First-principles data

[HSE06+D3(BJ)] perfluoronaphthalene (C₁₀F₈), +2.4% uniaxial strain along [010]: cell volume per atom = 12.8 A^3/atom; vs expt.: unstrained C10F8 (P21/c): volume 11.76 Å³/atom (100 K, diffraction)
[r²SCAN] Pd5Cd (C2/m): cell volume per atom = 15.5 A^3/atom
[PBEsol+D3(BJ)] AgCuSn (I4/mmm): cell volume per atom = 17.0 A^3/atom
[PBEsol] ordered In₀.₂Al₀.₄Ga₀.₄Sb (Cm), Imm2 order: cell volume per atom = 30.0 A^3/atom
[SevenNet-l3i5 (machine-learned potential)] Li₂AuSb (F4̄3m), +0.75% uniaxial strain along [110]: cell volume per atom = 18.2 A^3/atom; vs expt.: unstrained Li2AuSb (F-43m): volume 16.71 Å³/atom (diffraction)
[SCAN+rVV10] NaSrSb (P6₃/mmc): cell volume per atom = 31.3 A^3/atom
[r²SCAN] HfZr₃Ti₃Sn (P3m1): cell volume per atom = 20.6 A^3/atom
[HSE06+D3(BJ)] C4H8N10O8 (P-1), -3% biaxial strain in the (001) plane: calculated smallest direct gap = 3.820 eV
[mBEEF] InAl₇As₇Bi (Cm) (remark: doubtful: it includes the strain energy of another functional's geometry): formation energy from the elements = -0.53 eV atom⁻¹
[r²SCAN+rVV10] CoFe₇ (Fm3̄m): density of electronic states g(E) within roughly 0.2 eV on either side of the Fermi level = 0.848 states/eV per atom, DOS spin polarization near EF = -72.25 %, highest spin moment of any atom = 2.900 Bohr magnetons
[PET-MAD-S 1.6 (machine-learned potential)] lead telluride (PbTe) (P6₃/mmc): bulk modulus K = 39 GPa; vs expt.: PbTe (Fm-3m): bulk modulus 39.8 GPa
[r²SCAN] HfZr2NbO8 (I4/mmm) (remark: doubtful: a missing or small moment may come from starting with too little spin, or none): density of electronic states g(E) within roughly 0.4 eV on either side of the Fermi level = 0.399 states/eV per atom
[PBEsol] PtCoGa (C2/m): total magnetic moment per atom = 0.36 Bohr magnetons per atom
[r²SCAN] CuNbMo₁₄ (Cmmm), at 8 GPa: unit cell dimension a = 6.248 Å, unit cell dimension b = 8.827 Å, lattice constant c = 8.806 Å, crystal density = 10.26 g/cm³, average distance from each atom to its closest neighbor = 2.679 Å, d_min(Mo–first shell) = 2.668 Å
[HSE06] K₂AgAuCl₅F (Fmm2): cell volume per atom = 27.6 A^3/atom
[PBEsol+DMFT] Ni₃InSnS₂ (R3̄m), +0.75% biaxial strain in the (0001) plane: largest lasting magnetic moment of any d shell in the paramagnetic regime = 0.053 Bohr magnetons, maximum short-time (τ = 0) d-shell moment = 0.983 Bohr magnetons, ratio of the quasiparticle effective mass to the band mass = 1.222
[r²SCAN] β-MnO2 (P42/mnm), +0.75% biaxial strain in the (001) plane: cell volume per atom = 9.3 A^3/atom; vs expt.: unstrained MnO2 (P42/mnm): volume 9.24 Å³/atom (diffraction)
[HSE06] AuZnInSe₃ (Cm), P1 order with 57% unlike pairs: calculated band gap = 1.50 eV
[PET-OMat-S (machine-learned potential)] Ti₂CrRh (P4/mmm): G_Hill = 66.89 GPa, Hill Young's modulus EH = 176.8 GPa, c11 = 254.2 GPa, c12 = 127.7 GPa, c13 = 110.5 GPa, c33 = 281.3 GPa
[HSEsol] Zr3CuAs (Cmcm) (remark: doubtful: it relaxed to a cell whose proportions differ from the given one's by over 8%): cell volume per atom = 20.0 A^3/atom
[PET-OMat-S (machine-learned potential)] ScB₆As₇ (R3), on the lattice of AlB6As7: bulk modulus K = 122 GPa
[MACE-MPA-0 (machine-learned potential)] Hf₄Se (Pm3̄m): formation energy from the elements = 0.03 eV atom⁻¹
[PET-MAD-S 1.6 (machine-learned potential)] SrLa2Al2Ge4 (P1), P1 order: cell volume per atom = 23.7 A^3/atom
[r²SCAN] Ta₅Nb (P3̄m1), +1.5% uniaxial strain along [0001]: calculated band gap = 0.00 eV